Simulation summary

## Sr₄V₂O₄(Se₂O₅)(SeO₃)₄ [Fdd2, #43]
GGA-PBE results
lattice constant a: 12.248 Å
lattice constant b: 26.130 Å
lattice constant c: 13.287 Å
experiment: a = 12.158, b = 25.161 Å (single crystal, 296 K, single-crystal X-ray diffraction, on the paper's own axes)

## TlCuSe2 [I-42d]
r2SCAN+rVV10 results
lattice constant a: 5.857 Å
lattice constant c: 11.778 Å
experiment: a = 5.844, c = 11.65 Å (chalcopyrite, L.T., 298 K)

## Ba₂V₄Te₃O₁₈ [C2/c, #15]
SCAN results
lattice constant a: 19.840 Å
lattice constant b: 5.625 Å
lattice constant c: 14.777 Å
cell angle β: 99.13 degrees

## cubanite (CuFe₂S₃)
OFR2 results
lattice constant a: 6.182 Å
lattice constant b: 10.845 Å
lattice constant c: 6.294 Å
experiment: a = 6.459, b = 11.104, c = 6.22 Å (orthorhombic cubanite, single crystal, 300 K, Pcmn setting, single-crystal X-ray diffraction, on the paper's own axes)

## ThMn12-type titanium dodecaberyllide
vdW-DF2 results
lattice constant a: 7.311 Å
lattice constant c: 4.129 Å
experiment: a = 7.35, c = 4.19 Å (D2b, alternative cell to larger D2a cell)

## B33 ZrNi
PBE0 results
lattice constant a: 3.226 Å
lattice constant b: 10.053 Å
lattice constant c: 4.054 Å
experiment: a = 3.262, b = 9.972, c = 4.103 Å (orthorhombic Cmcm, 300 K, powder XRD, on the paper's own axes)

## ferruccite (sodium borofluoride) [Cmcm, #63]
GGA-PBE results
lattice constant a: 6.973 Å
lattice constant b: 6.346 Å
lattice constant c: 6.953 Å
experiment: a = 6.842, b = 6.272, c = 6.795 Å (293 K, synchrotron powder XRD, on the paper's own axes)

## pyrochlore silver metaantimonate
r2SCAN+rVV10 results
lattice constant a: 10.251 Å
experiment: a = 10.27 Å (powder X-ray diffraction)